crystal & symmetry & system & experimental value & functional & remark & result \\
\hline
UPS & P4/nmm & - & - & DFT-PBEsol & - & formation energy from the elements -1.2 eV/atom \\
Sm2Rh2CdH2 & P4/mbm & - & - & DFT (r2SCAN) & - & density ρ 8.88 g/cm3; DOS(E$_F$) 0.446 per eV per atom \\
lithium thioantimonite (Li$_3$SbS$_3$) & R3c & - & - & DFT (r2SCAN) & - & net magnetization 0.0 Bohr magnetons per atom \\
LuSeF & I4/mmm & - & - & DFT (r2SCAN) & - & net magnetization 0.0 Bohr magnetons per atom \\
CuMnF$_4$ & Pc & - & - & r²SCAN+U & - & density ρ 4.42 g/cm3; energy relative to competing phases 13 meV per atom \\
Bi$_2$Cu$_3$Te$_3$I$_3$ & P31m & - & - & r²SCAN+D4 & - & density ρ 6.46 g/cm3; energy relative to competing phases 99 meV per atom \\
strontium manganite (SrMnO$_3$) & R$\bar{3}$m & - & - & r²SCAN+U & - & formation energy from the elements -2.3 eV/atom \\
Ni8Zn3Ga3Sn2 & Pm-3m & no spin & - & DFT (r2SCAN) & - & K$_0$ 164 GPa \\
Ba$_3$Ti$_2$Tc$_2$O$_{11}$ & Pm & - & - & r²SCAN+U & - & formation energy from the elements -2.9 eV/atom \\
LuZrCN & P4/mmm & - & - & DFT (r2SCAN) & - & formation energy from the elements -1.5 eV/atom \\
RhCdPb & Pnma & - & - & DFT (r2SCAN) & - & volume 20 Å³ per atom \\
CaLaMn2Ge2 & P4mm & - & - & DFT-PBE & - & volume 22 Å³ per atom \\
aragonite calcium carbonate & - & - & formation enthalpy -1207.1 kJ/mol, or -2.5022 eV/atom (aragonite) & DFT (r2SCAN) & - & formation energy from the elements -2.4 eV/atom \\
NaYB$_2$C$_6$ & P$\bar{6}$m2 & - & - & DFT (r2SCAN) & - & net magnetization 0.0 Bohr magnetons per atom \\
NaSbSe$_2$ & R$\bar{3}$m & - & - & DFT (r2SCAN) & - & formation energy from the elements -0.7 eV/atom \\
AgBS3 & P21/c & - & - & DFT-PBEsol & - & computed band gap E$_g$ 1.3 eV \\
Th2O3I2 & P-3m1 & - & - & hybrid DFT (HSE06) & - & computed minimum direct band gap 4.01 eV \\
V$_2$O$_3$F$_2$ & Cmmm & - & - & r²SCAN+rVV10 & - & maximum atomic magnetic moment μ$_{max}$ 0.80 μ_B; net magnetization 0.00 T; absolute value of the spin polarization at E$_F$ 0.0 %; magnetic energy difference ΔE = E$_{other}$ − E$_{FM}$ (lowest-energy other order) -27 meV per magnetic atom \\
BaCd(SO$_4$)$_2$ & P321 & - & - & DFT (r2SCAN) & - & volume 15 Å³ per atom \\
mercurous chloride (HgCl) & I4/mmm & - & volume 27.35 Å³/atom (diffraction) & r²SCAN+D4 & - & volume 27 Å³ per atom \\
thallium dichromate (Tl$_2$Cr$_2$O$_7$) & I4$_1$/a & - & - & r²SCAN+U & the magnetic order is undecided & net magnetization 0.4 Bohr magnetons per atom \\
CrFe$_2$GaGe$_2$ & Cmmm & - & - & DFT (r2SCAN) & - & density ρ 6.93 g/cm3; E$_{coh}$ 3.91 eV/atom; DOS(E$_F$) 0.463 per eV per atom \\
Ce$_3$B$_2$N$_4$ & Immm & - & density 6.86 g/cm³ (orthorhombic, single crystal, calculated from X-ray cell) & DFT (r2SCAN) & - & density ρ 7.08 g/cm3; energy relative to competing phases -14 meV per atom; DOS(E$_F$) 0.74 per eV per atom \\
MnO(OH) & Cm & - & MnO(OH) (Pnma): volume 8.72 Å³/atom (diffraction) & r²SCAN+U & - & volume 9 Å³ per atom \\